PBEsol+D3(BJ) predicts that cubic InN [F-43m, cubic] (-4.5% biaxial strain parallel to (110)) has a cell volume per atom of 14 A^3/atom. Experiment gives unstrained InN (P63mc) a volume of 15.39 Å³/atom (diffraction).

r2SCAN predicts that HfZrV10 [C2/m] (+1.6% biaxial strain in the (001) plane) (remark: doubtful) has an E(ε) − E(0) of 3.163 meV atom⁻¹.

HSE06 predicts that tetragonal Ir2VZn [P4/mmm, tetragonal] (+2% biaxial strain parallel to (001)) has a lowest ω_opt(Γ) (< 0 if imaginary) of 69.98 cm^-1.

vdW-DF3-opt1 predicts that orthorhombic AuMo [Cmme, orthorhombic] has a formation energy from the elements of 0.1 eV per atom.

LDA predicts that triclinic BeMg3N6P2 [P1, triclinic] has a formation energy from the elements of -1.2 eV per atom.

vdW-DF2 predicts that monoclinic GaNbO4 [P2/c, monoclinic] has a Debye temperature derived from elastic moduli of 523.1 K.

PBEsol predicts that rhombohedral GaInPSb [R3m, rhombohedral] (+3.6% axial strain in the [0001] direction) has a cell volume per atom of 28 A^3/atom.

HSE06 predicts that orthorhombic As2CaSrZn [Cmc21, orthorhombic] (+0.8% biaxial strain parallel to (100)) (remark: without LO-TO splitting) has a maximum zone-center phonon frequency (no LO-TO splitting) of 251 cm^-1.

PBEsol gives CsScS2O8 [P-3m1] a cell volume per atom of 17 A^3/atom.

PBEsol predicts that monoclinic Cd2Mg2S3Se [C2, monoclinic] has an electron effective mass of 0.19 mₑ.

HSE06+D3(BJ) predicts that monoclinic SSb2SeTe [P21/m, monoclinic] (+1% biaxial strain parallel to (010)) has a cell volume per atom of 27 A^3/atom.

PBEsol predicts that chalcopyrite CuGaS2 [I-42d, tetragonal] has a bulk modulus B of 87 GPa. Experimentally, it has a bulk modulus of 96 GPa (gallite, isothermal, static compression).

HSE06 predicts that orthorhombic InRu3Sc2 [Cmmm, orthorhombic] has a bulk modulus B of 165 GPa.

HISS predicts that tetragonal NiRh2Zn4 [I4/mmm, tetragonal] has a calculated Eg of 0.0 eV.

PET-OMat-S (machine-learned potential) predicts that cubic NbW [Fd-3m, cubic] (-2% axial strain in the [001] direction) has an E(ε) − E(0) of 4.840 meV atom⁻¹ and a uniaxial stress σ (positive in tension) of -4.618 GPa.

HSE06 gives tetragonal AgCdNaO4Pb [I-4, tetragonal] (remark: doubtful) a calculated Eg (direct) of 1.139 eV.